First-principles data

* NiAs-type MgTe (P63/mmc), Sr substituting for Mg, 1 in 24: BLYP theoretical widest gap near the Fermi level 1.032 eV, theoretical gap between filled and empty levels 1.032 eV; vs experiment: undoped MgTe (F-43m): band gap = 3.67 eV (2 K)